Calculated properties

[GGA-PBE] (110) tetragonal Sn4PbSe5 surface (I4/mmm), 6.0 Å thin film: calculated smallest direct gap = 0.649 eV
[vdW-DF-cx] (11-20) hexagonal Al2CuAgO4 surface (P-6m2), 5.8 Å thin film: calculated smallest direct gap = 1.182 eV
[LDA] (001) tetragonal ZnMgO2 surface (I41/amd), 8.6 Å thin film: calculated smallest direct gap = 2.542 eV; vs experiment: ZnMgO2 (alloy, P63mc): band gap 4.5 eV (film)
[LDA] (11-20) 3R-copper gallium oxide surface, 8.9 Å thin film: calculated smallest direct gap = 0.765 eV; vs experiment: bulk CuGaO2 (Pna21): band gap 1.47 eV (powder, diffuse reflectance absorption edge)
[HSEsol] w-indium nitride: calculated smallest direct gap = 0.652 eV; vs experiment: band gap 0.7 eV (300 K, direct)
[LDA] (11-20) trigonal LiBSe2 surface (P3m1), 8.8 Å thin film: calculated smallest direct gap = 1.239 eV
[HSE06@PBE] (11-20) trigonal AlBP2 surface (P3m1), 13.9 Å thin film: calculated smallest direct gap = 1.460 eV
[LDA] monoclinic W2S3Se (Pm), atomically thin sheet, 3 monolayers: calculated smallest direct gap = 1.502 eV
[HSE06@PBE] (110) zinc-blende SiGe surface, film thickness: 13.7 Å, termination: H: calculated smallest direct gap = 1.496 eV
[PBE0@PBE] cubic SrF2 (Fm-3m): calculated smallest direct gap = 9.999 eV
[HSE06@PBE] (100) monoclinic aluminum tantalate surface (C2/m), 5.8 Å thin film: calculated smallest direct gap = 6.344 eV
[GLLB-SC] orthorhombic SnGeN2 (Ima2): calculated smallest direct gap = 2.078 eV
[GLLB-SC] α-germanium selenide (Pnma), atomically thin sheet, 3 monolayers: calculated smallest direct gap = 1.640 eV; vs experiment: GeSe (Pnma): smallest direct gap 1.52 eV (nanostructure, 4 layers, diffuse reflectance)
[HSE06@PBE] (11-20) trigonal GeSi2 surface (P-3m1), film thickness: 5.8 Å, termination: H: calculated smallest direct gap = 2.114 eV
[HSE06@PBE] orthorhombic ZnCdMg2O4 (Amm2): calculated smallest direct gap = 2.961 eV
[revPBE] (11-20) trigonal Cd2MgPAs surface (P3m1), 6.3 Å thin film: calculated smallest direct gap = 0.282 eV
[HSE] (11-20) trigonal Zn2MgS3 surface (P3m1), 7.7 Å thin film: calculated smallest direct gap = 3.904 eV
[HSEsol] Al3PAs2 (P3m1), (11-20) surface, 7.9 Å film: calculated smallest direct gap = 2.114 eV
[r2SCAN+D3(BJ)] hexagonal Hg3AsSe3SI (P63mc), atomically thin sheet, 3 monolayers: calculated smallest direct gap = 0.973 eV
[GGA-PBEsol] rhombohedral Pb5S3Se2 (R-3m): calculated smallest direct gap = 0.181 eV
[PBE0@PBE] (010) monoclinic Cd4S3Se surface (Cm), 4.2 Å thin film: calculated smallest direct gap = 3.892 eV
[PBE+D3(BJ)] monoclinic indium monosulfide (C2/m), atomically thin sheet, 1L: calculated smallest direct gap = 2.250 eV; vs experiment: bulk InS (orthorhombic, Pnnm): smallest direct gap 2.58 eV (single crystal, 10 K, optical absorption)
[r2SCAN+rVV10] ilmenite NaBiO3 (R-3), (11-20) surface, 8.4 Å film: calculated smallest direct gap = 1.342 eV
[PBE+D3(BJ)] In2GaSb3 (P3m1), (11-20) surface, 9.0 Å film: calculated smallest direct gap = 0.869 eV
[GGA-PBEsol] (11-20) rhombohedral ZnHg4Se5 surface (R3m), 8.5 Å thin film: calculated smallest direct gap = 0.696 eV
[GGA-PBEsol] (100) monoclinic Al2YN3 surface (P21/m), 11.1 Å thin film (remark: doubtful: the gap is so narrow that the bands may be crossed or inverted): calculated smallest direct gap = 0.255 eV
[LDA] monoclinic PtHfS4 (P2/m), atomically thin sheet, 2 monolayers: calculated smallest direct gap = 1.097 eV
[GGA-PBE] trigonal Mg3HgS3Se (P3m1): calculated smallest direct gap = 1.224 eV
[r2SCAN+D4] monoclinic AlInS3 (Cm), atomically thin sheet, 1L: calculated smallest direct gap = 2.424 eV
[AM05] rhombohedral Ca2PI (R-3m): calculated smallest direct gap = 1.992 eV
[GGA-PBE] ZnCl2 (I-42d): calculated smallest direct gap = 4.081 eV
[rev-vdW-DF2] hexagonal boron nitride (P-6m2), atomically thin sheet, 2 monolayers: calculated smallest direct gap = 4.514 eV; vs experiment: BN (hexagonal layered, P63/mmc): smallest direct gap 6.36 eV (film, 300 K, photocurrent excitation spectroscopy)